compound & space group & system & observed & method & remark & result \\
\hline
rhombohedral PtAl$_4$Si & R$\bar{3}$m & - & - & HSE03 & doubtful: the k-mesh, or the interpolation on it, may be too coarse & DOS within ~0.2 eV of E$_F$ 0.246 states/eV per atom \\
monoclinic AlIn$_3$P$_2$Sb$_2$ & Cm & - & - & r2SCAN & - & E$_f$ -0.31 eV/atom \\
rhombohedral CdCN$_2$ & R$\bar{3}$m & +0.5% biaxial strain in the (0001) plane & unstrained CdCN2 (R-3m): volume 13.10 Å³/atom (diffraction) & r²SCAN+D3(BJ)-ATM & - & volume 13.2 A^3/atom \\
Cs2LiSbBr6 & Fm-3m & - & - & HSE06 & - & density 4.182 g/cm³; nearest-neighbor distance averaged over all atoms 3.017 Å; lattice parameter a 11.15 Å; mean bond length between the Sb site and its 6 nearest neighbours 2.794 Å \\
PtCoZnGa & F-43m & - & - & HSE03 & not the ground state & DOS within ~0.2 eV of E$_F$ 0.278 states/eV per atom; spin polarization near the Fermi level -10.31 %; max. atomic spin moment m$_s$ 1.848 μB \\
rhombohedral YInS$_2$ & R$\bar{3}$m & on the lattice of ScInS2 & - & PBEsol & - & nearest-neighbor distance averaged over all atoms 2.737 Å; mean bond length between the Y site and its 6 nearest neighbours 2.658 Å \\
trigonal SrPbWO$_6$ & P312 & - & - & r²SCAN+rVV10 & - & volume 14.9 A^3/atom \\
monoclinic CdN$_6$ & C2 & -2.4% uniaxial strain along [100] & - & DD-r²SCANH & - & theoretical minimum direct band gap 4.909 eV \\